DFT results

crystal  symmetry  system  theory  remark  result  measured
Ga2TeSe  P63mc  -  HSE06@PBE  -  calculated E_gap 1.06 eV  GaTe0.5Se0.5 (alloy, monoclinic, C2/m): band gap 1.8 eV (nanostructure, photoluminescence)
CrPS4  #12  -  DFT (LDA)  -  calculated E_gap 0.38 eV  optical gap 1.4 eV (optical absorption edge)
BeZnO2  #156  indium dopant on a zinc site (In_{Zn}) (site 2 of 3), dopant: In, 11.1%  DFT-PBE  -  lattice parameter a 2.985 Å; c-axis lattice parameter 15.20 Å; ⟨d_NN⟩ (dopant site, 4-fold coordination) 2.094 Å; per-atom volume change ΔV/V_0 2.155 %  -
Li5Sn2  #166  neutral vacancy on the lithium sublattice (V_{Li}) (next to 4 Li and 4 Sn), 28-atom simulation cell, Sn-rich chemical potentials  MACE-MPA-0 (machine-learned potential)  -  formation energy E_f 0.29 eV  -
Ni3Fe  Pmmn  (100) surface, 8.0 Å film  PW91  -  net spin moment 1.20 μ_B/atom  -
Ag2CuSn  #31  -  DFT (r2SCAN)  -  D(E) averaged from about 0.2 eV below to about 0.2 eV above E_F 0.255 states/eV per atom  -
Co4AlSiO8  #119  zinc dopant on a cobalt site (Zn_{Co}), on 1 of 8 sublattice sites  DFT-PBE  -  D(E) averaged from about 0.4 eV below to about 0.4 eV above E_F 0.508 states/eV per atom; spin polarization near E_F -83.37 %; cell spin magnetic moment 23 μ_B; highest spin magnetic moment among all atomic sites 2.631 μ_B  -
Al5P2As3  I-4m2  (100) surface, 5.9 Å film  hybrid DFT (HSE06)  -  E_vac − E_CBM 4.89 eV  -
4H-SnS2  #186  oxygen dopant on a sulfur site (O_{S}) (site 2 of 2), on 1 of 16 sublattice sites  MACE-MPA-0+D3(BJ) (machine-learned potential)  -  substitution energy E_sub -1.14 eV  -
ordered InSb0.25As0.75  #215  selenium dopant on an antimony site (Se_{Sb}), on 1 of 4 sublattice sites  PET-OMAD-S (machine-learned potential)  -  substitution energy E_sub -0.90 eV  -
HfVN2(11-20) surface  #187  7.4 Å thick  DFT-PBEsol  doubtful: it includes the strain energy of another functional's geometry  surface energy γ 2.47 J m-2  -
MgSiO3(100) surface  #12  15.5 Å thick  DFT-PBE  -  E_vac − E_CBM 3.20 eV  -
HgBrI  P-4m2  -  MACE-MPA-0+D3(BJ) (machine-learned potential)  -  formation enthalpy -0.65 eV/atom  -
AuCu3-type LaBi3(111) surface  -  11.6 Å thick  DFT (r2SCAN)  -  D(E) averaged from about 0.2 eV below to about 0.2 eV above E_F 0.610 states/eV per atom  -
gamma-GaSe  #160  two-dimensional (2D) nanosheet, 1 layer thick  HSE06+D4  -  calculated E_gap 2.97 eV  GaSe (R3m): band gap 3.0 eV (film, doped, 2 layers, 77 K, Scanning tunnelling spectroscopy)
NaSnN(11-20) surface  #186  8.3 Å thick  DFT-PBEsol  -  calculated direct gap E_g,dir 0.609 eV  -
WMoS4  P-3m1  Bi substituting for Mo, 1 in 8  DFT (LDA)  doubtful  cell spin magnetic moment 0.901 μ_B  -
FeNiGeSi(100) surface  #4  9.1 Å thick  PBE+rVV10L  doubtful  work function Φ 4.57 eV  -
zinc-blende GaAs  F-43m  Pb substituting for Ga, 1 in 16  revPBE  doubtful: it includes the strain energy of another functional's geometry  substitution energy E_sub 1.61 eV  -
InAlAsSb  #160  neutral antimony-on-aluminum antisite (Sb_{Al}), 28-atom supercell  DFT-PBE  -  D(E) averaged from about 0.4 eV below to about 0.4 eV above E_F 0.419 states/eV per atom  -
4H-SiC(10-10) surface  -  8.0-Å-thick slab passivated with hydrogen  DFT-PBE  -  valence band maximum below the vacuum level 5.04 eV  -
beta-Si3N4(0001) surface  -  4.4 Å thick  DFT (LDA)  -  valence band maximum below the vacuum level 6.11 eV  -
WSe2  -  neutral vacancy on the selenium sublattice (V_{Se}) in a sheet, 36-atom supercell  DFT-PBEsol  -  E_vac − E_CBM 3.95 eV  -
InGaBAlP4  #6  -  DFT (r2SCAN)  -  calculated E_gap 0.91 eV  -
Os2P2NCl  #7  -  DFT (LDA)  -  lattice parameter a 5.566 Å; b-axis length 5.598 Å; c-axis lattice parameter 5.592 Å; D_calc 9.978 g/cc; mean nearest-neighbour distance 2.091 Å; conventional-cell β 110.0 °  -
HfMoSi(100) surface  #62  10.4 Å thick  DFT-PBE  -  work function Φ 3.32 eV  -
CdMg2ZnS3Se  Cm  -  WC  -  hole effective mass (harmonic mean over directions) 0.483 m_e; mixing energy relative to CdZn3S3Se and CdMg3S3Se in the R3m structure 2.120 meV per atom  -
AgAu  #123  -  DFT-PBE  doubtful  D(E) averaged from about 0.2 eV below to about 0.2 eV above E_F 0.228 states/eV per atom  -
TaNbWSe4S2  -  two-dimensional (2D) nanosheet  DFT-PBEsol  doubtful  valence band maximum below the vacuum level 5.59 eV  -
β-Zr2N2S(11-20) surface  -  7.1 Å thick  DFT (LDA)  -  surface energy γ 1.79 J m-2  -
zinc-blende SiGe  F-43m  -  DFT (r2SCAN)  -  calculated largest energy gap near the Fermi level 0.892 eV; calculated HOMO-LUMO gap 0.892 eV  Si0.5Ge0.5 (alloy, amorphous): optical gap 1.45 eV (film, hydrogenated a-Si,Ge:H, about 50 at.% Ge, glow discharge, Tauc plot)
SiSn  F-43m  neutral Li interstitial, 32-atom cell, Sn-rich  DFT-PBE  doubtful: it includes the strain energy of another functional's geometry  formation energy E_f 0.35 eV  -